Calculated properties

compound & symmetry & method & result & measured \\
\hline
tetragonal Ag5ScY4 & P4/mmm & r²SCAN & electron occupation of the 4d subshell per yttrium atom 2.1; Y 4d-band center vs. E_F (occupied states) -1.91 eV; electron occupation of the 3d subshell per scandium atom 1.8; Sc 3d-band center vs. E_F (occupied states) -1.66 eV; electron occupation of the 4d subshell per silver atom 9.7; Ag 4d-band center vs. E_F (occupied states) -5.25 eV & - \\
Mn2Pd8Te & C2/m & r²SCAN & formation energy -0.3 eV per atom & - \\
orthorhombic CoGaGe & Pnma & r²SCAN & bare intraband plasma frequency ħω_p 3.54 eV; lowest unscreened intraband plasma energy over electric-field directions 2.96 eV; fraction of incident sunlight absorbed by an opaque specimen 48 %; T_vis of a 10 nm film 29 %; mean imaginary part of the interband dielectric function from 800 to 2500 nm 28 & - \\
rhombohedral BiF6K2Tl & R3 & r2SCAN shifted to the HSE06 gap & direct absorption onset at α = 1 μm⁻¹ 5.77 eV; computed offset of the absorption onset above the band gap 0.59 eV; direct absorption onset at α = 10 μm⁻¹ 6.06 eV; direct absorption coefficient at 589 nm 0.00 per μm; η_max of an ideal 0.5 μm thick solar cell (direct transitions only) 0.0 % & - \\
tetragonal Ga2SnTe & I-42d & r2SCAN+SOC & energy separation between the VBM and the split-off band 0.63 eV; valence-band spin splitting Δ_v 1 meV; valence-band spin-splitting coefficient α 0.15 eV Å; spin splitting of the conduction band 0.00 meV; conduction-band spin-splitting constant α 0.21 eV Å & - \\
Ba2Cd2O2TeS & P3m1 & r2SCAN+rVV10 & electron DOS effective mass 0.31 m_e; conduction-band effective DOS at room temperature 4.4e+18 cm⁻³; energy separation to the next conduction band 1.47 eV; hole effective mass 0.75 m_e; DOS effective mass m*_DOS (holes) 2.2 m_e; valence-band effective DOS at room temperature 8.1e+19 cm⁻³ & - \\
rhombohedral Al3FeO8Zn2 & R-3m & r2SCAN+U & zinc electric field gradient (V_zz) -0.76 ×10²¹ V/m²; η of the EFG at Zn 0.00; absolute value of the nuclear quadrupole coupling constant of zinc 2.23 MHz; highest NQR transition frequency for Zn 0.670 MHz; iron electric field gradient (V_zz) -4.33 ×10²¹ V/m²; η of the EFG at Fe 0.00 & - \\
tetragonal Au2VZr5 & P-4m2 & r²SCAN & K_0 126 GPa & - \\
hexagonal C2Hf4InTe & P-6m2 & r²SCAN & ε_2^inter(3 eV) 9.8; ε_2^inter(5 eV) 10 & - \\
tetragonal As3GeNi4Y2 & P-4m2 & r²SCAN & ε_2^inter(3 eV) 11; ε_2^inter(5 eV) 9.0 & - \\
C15 Co2Zr & Fd-3m & r²SCAN & formation energy -0.2 eV per atom & formation enthalpy = -107 kJ/mol (298 K, direct synthesis calorimetry) \\
trigonal C2CrGa2Ta3 & P3m1 & r²SCAN & formation energy -0.4 eV per atom & - \\
cubic AgMgP & F-43m & r²SCAN & valence-band separation E_v1 − E_v2 0.00 eV & - \\
rhombohedral Mn4ScV & R3m & r²SCAN & average volume per atom 15 Å³ per atom & - \\
triclinic Ba10F2MgMn6O24 & P1 & r2SCAN+U & valence-band separation E_v1 − E_v2 within the VBM spin channel 0.16 eV; energy distance to the opposite-spin VBM 1.60 eV & - \\
orthorhombic Au2MgPd3 & Cmmm & r²SCAN & D(E_F) 0.32 per eV per atom & - \\
RaWF6 & C2/m & r2SCAN+U & mean Bader charge on radium atoms 1.82 e; mean Bader charge on tungsten atoms 2.74 e; mean Bader charge on fluorine atoms -0.76 e & - \\
monoclinic C2H10As2N2O4 & C2/c & r2SCAN+rVV10 & elastic stiffness constant C46 -2.5 GPa & - \\
monoclinic Se3SiSn & P21/c & r2SCAN+SOC & valence-band spin splitting Δ_v 0.00 meV; valence-band spin-splitting coefficient α 0.00 eV Å; spin splitting of the conduction band 0.00 meV; conduction-band spin-splitting constant α 0.00 eV Å & - \\
rhombohedral Ca2In2Zn15 & R-3m & r²SCAN & Zn–Zn nearest-neighbor distance 2.55 Å; first-neighbor distance r(Zn–In) 2.76 Å; first-neighbor distance r(Ca–In) 3.13 Å & - \\
NiAs-type VP & P63/mmc & r²SCAN & average volume per atom 14 Å³ per atom & volume = 13.62 Å³/atom (diffraction) \\
tetragonal PdSb2Sm & P4/nmm & r²SCAN & N(E_F) including spin-orbit coupling 0.60 per eV per atom & - \\
PbUF7 & P-1 & r2SCAN+rVV10 & mean Bader basin volume V_Bader of Pb 21.2 Å^3; mean Bader basin volume V_Bader of U 14.9 Å^3; mean Bader basin volume V_Bader of F 13.4 Å^3 & - \\
trigonal ordered Mg0.2Zn0.8Te & P3m1 & r2SCAN+rVV10 & elastic shear modulus 21.0 GPa; elastic modulus (E) 55.0 GPa; Poisson ratio 0.31; ρ 5.27 g/cm³; inverse volume compressibility 48.5 GPa; universal anisotropic index 0.36 & - \\